Simulation summary

DFT-PBE run on LaPtGe (space group No. 109) finished: electronic density of states near the Fermi level (within about 0.2 eV) = 0.630 states/eV per atom
DFT-PBE run on MnP-type PdGe (space group Pnma), (001) surface, 12.4 Å film finished: electronic density of states near the Fermi level (within about 0.2 eV) = 0.426 states/eV per atom
revPBE run on GaAlPSb (space group R3m) (remark: doubtful) finished: electronic density of states near the Fermi level (within about 0.2 eV) = 0.027 states/eV per atom
DFT (LDA) run on CoNiCu2(1 1 0) surface (space group No. 47), 8.1 Å film finished: electronic density of states near the Fermi level (within about 0.2 eV) = 1.204 states/eV per atom, spin polarisation near the Fermi level = -61.88 %, largest local magnetic moment (spin contribution) = 1.643 Bohr magnetons
DFT-r2SCAN run on ThPb (space group R-3m), (11-20) surface, 7.0 Å film finished: electronic density of states near the Fermi level (within about 0.2 eV) = 0.944 states/eV per atom
DFT (LDA) run on TaW3S8 (space group No. 8), two-dimensional (2D) nanosheet, 1 layer finished: electronic density of states near the Fermi level (within about 0.2 eV) = 0.270 states/eV per atom
DFT-PBEsol run on AlFe2Si(1 1 0) surface (space group No. 225), 3.9 Å film (remark: doubtful) finished: electronic density of states near the Fermi level (within about 0.2 eV) = 2.158 states/eV per atom
DFT (LDA) run on ZrTiSi2 (space group P21/m) finished: electronic density of states near the Fermi level (within about 0.2 eV) = 0.295 states/eV per atom
DFT-PBEsol run on MnSe, (001)-oriented film, about 10 Å thick finished: electronic density of states near the Fermi level (within about 0.2 eV) = 0.755 states/eV per atom, spin polarisation near the Fermi level = -22.09 %, largest local magnetic moment (spin contribution) = 3.843 Bohr magnetons
DFT-r2SCAN run on β-FeB (space group Pnma) finished: electronic density of states near the Fermi level (within about 0.2 eV) = 0.591 states/eV per atom, spin polarisation near the Fermi level = -36.30 %, largest local magnetic moment (spin contribution) = 1.959 Bohr magnetons [lab value: ordered moment = 1.1 μB (for Fe, 4 K, magnetisation)]
DFT (LDA) run on CrFeRh2 (space group Pmmm) (remark: doubtful) finished: electronic density of states near the Fermi level (within about 0.2 eV) = 1.012 states/eV per atom, average Fermi velocity = 3.294 10⁵ m/s, spin polarisation near the Fermi level = 1.04 %, largest local magnetic moment (spin contribution) = 2.255 Bohr magnetons
DFT-PBE run on CoAgAl(1 0 0) surface (space group No. 107), 4.4 Å film finished: electronic density of states near the Fermi level (within about 0.2 eV) = 1.562 states/eV per atom